Calculated properties

1. Si2 Te1 Zr5 (I4/mcm, No. 140), (110)-oriented surface, terminated by 2 Zr, with Si beneath: DFT-r2SCAN work function Φ 3.26 eV
2. tau-Ni20AlB14, (110)-oriented surface, terminated by half a plane of B, with Ni6AlB6 beneath: DFT-r2SCAN work function Φ 4.91 eV
3. L12 TiPt3, (110)-oriented surface, terminated by 2 Pt, with TiPt beneath: DFT-r2SCAN work function Φ 4.99 eV; vs observed: TiPt3 (Pm-3m): work function 5.02 eV (single crystal, (111) face, ultraviolet photoelectron spectroscopy)
4. EuAl2 (Fd-3m), (100) surface, ending in half a plane of Al over Eu: DFT-r2SCAN work function Φ 3.11 eV
5. Ir3 Si7 (Im-3m, No. 229), (211)-oriented surface, terminated by 2 Si, with Ir3Si3 beneath: DFT-r2SCAN work function Φ 4.69 eV
6. TaSn2 (Fddd), (010) surface, ending in half a plane of Ta2Sn2 over Sn: DFT-r2SCAN work function Φ 4.15 eV
7. Y2NiRu (P4/mmm), (100) surface, ending in 2 Y over NiRu: DFT-r2SCAN work function Φ 3.22 eV
8. Te5 Ti3 (P-1, No. 2), (310)-oriented surface, Te5 Ti3-terminated, with Te5 Ti3 beneath: r2SCAN+rVV10 work function Φ 4.90 eV
9. Ge2 La1 Pd1 (Cmcm, No. 63), (131)-oriented surface, Pd-terminated, with Ge beneath: DFT-r2SCAN work function Φ 3.85 eV
10. Co1 Ni3 Si4 (Pm, No. 6), (100)-oriented surface, Si-terminated, with 2 Ni beneath: DFT-r2SCAN work function Φ 4.98 eV
11. Mg3Mn2Al18 (Fd-3m), (100) surface, ending in 2 Al over 4 Al (out of MgAl4) and 2 Al: DFT-r2SCAN work function Φ 4.37 eV
12. Ag1 Al5 Fe4 (P4/mmm, No. 123), (001)-oriented surface, Ag-terminated, with Al beneath: DFT-r2SCAN work function Φ 4.45 eV
13. Co1 Ga1 Hf1 (P-62m, No. 189), (11-20)-oriented surface, Ga-terminated, with 2 Hf beneath: DFT-r2SCAN work function Φ 4.07 eV
14. ortho-II Ba4Y2Cu6O13, (010)-oriented surface, terminated by BaYO2 (out of Ba2YO2), with Cu3O4 beneath: DFT-r2SCAN work function Φ 2.94 eV
15. Au1 La1 Zn3 (Cmcm, No. 63), (110)-oriented surface, Zn-terminated, with 2 Zn beneath: DFT-r2SCAN work function Φ 3.81 eV
16. Fe15 Ge1 (Cmmm, No. 65), (001)-oriented surface, terminated by 4 Fe, with 4 Fe and 4 Fe beneath: DFT-r2SCAN work function Φ 4.86 eV
17. Pd1 Te2 (Cmce, No. 64), (111)-oriented surface, Te-terminated, with Te and 2 Pd beneath: r2SCAN+rVV10 work function Φ 4.88 eV
18. Ca4 O11 Ti4 (P1, No. 1), (001)-oriented surface, O-terminated, with 2 Ti beneath: DFT-r2SCAN work function Φ 3.10 eV
19. stannite Cu2CdSnSe4 (I-42m, No. 121), (110)-oriented surface, Cu2Se2-terminated, with CdSnSe2 beneath: DFT-r2SCAN work function Φ 5.52 eV
20. Zr2TiTe6 (C2/m), (40-1) surface, ending in Te over Te, Zr, Te and Zr: r2SCAN+rVV10 work function Φ 5.28 eV
21. L21 Ni2FeGa, (110)-oriented surface, Ni2FeGa-terminated, with Ni2FeGa beneath: DFT-r2SCAN work function Φ 4.82 eV
22. As2 Hf1 Te2 Zr1 (Imm2, No. 44), (011)-oriented surface, Te-terminated, with As and Zr beneath: DFT-r2SCAN work function Φ 5.06 eV
23. As2 Ba1 (Pc, No. 7), (001)-oriented surface, BaAs-terminated, with As beneath: r2SCAN+rVV10 work function Φ 3.87 eV
24. rock-salt TaC, (110)-oriented surface, terminated by half a plane of TaC, with TaC beneath: DFT-r2SCAN work function Φ 3.75 eV; vs observed: TaC (Fm-3m): work function 3.8 eV
25. Co3 Sc1 Si2 (P6/mmm, No. 191), (10-10)-oriented surface, ScCo-terminated, with Si beneath: DFT-r2SCAN work function Φ 4.20 eV
26. Ba1 Ge2 Mn2 (I4/mmm, No. 139), (103)-oriented surface, Mn-terminated, with Ge beneath: DFT-r2SCAN work function Φ 3.38 eV
27. In1 Pd2 Y2 (P4/mbm, No. 127), (201)-oriented surface, Pd-terminated, with Y beneath: DFT-r2SCAN work function Φ 3.56 eV
28. Bi4 Sc5 Te1 (I4/m, No. 87), (100)-oriented surface, terminated by half a plane of ScTe, with ScBi beneath: r2SCAN+rVV10 work function Φ 3.68 eV
29. Co4 Hf1 Sc3 (Pmmm, No. 47), (011)-oriented surface, terminated by Co (out of ScCo), with ScCo and HfCo beneath: DFT-r2SCAN work function Φ 3.99 eV
30. B2 YMg, (111)-oriented surface, terminated by half a plane of Mg, with Y beneath: DFT-r2SCAN work function Φ 3.03 eV
31. Ca1 Mg4 Sn2 (P42/mnm, No. 136), (110)-oriented surface, Ca2Sn2-terminated, with 2 Mg beneath: DFT-r2SCAN work function Φ 3.51 eV
32. GeAsTe2 (Pmmm), (101) surface, ending in GeAs over 2 Te: r2SCAN+rVV10 work function Φ 4.52 eV